First-principles data

Within r²SCAN, NaCl-type PSn is found to have a V/N of 21.4 Å³ per atom.
Within HSE, LiBaF3 (space group Pm-3m) is found to have a calculated energy gap of 8.78 eV. Experiment gives LiBaF3 (Pm-3m) an optical gap of 10.08 eV (single crystal, VUV absorption edge).
CsCuSe3Zr (space group Cmcm) was studied in HSE, where its calculated direct band gap equals 1.01 eV.
Al11Tc2W2 (space group P-1) was studied in r²SCAN, where its V/N equals 15.3 Å³ per atom.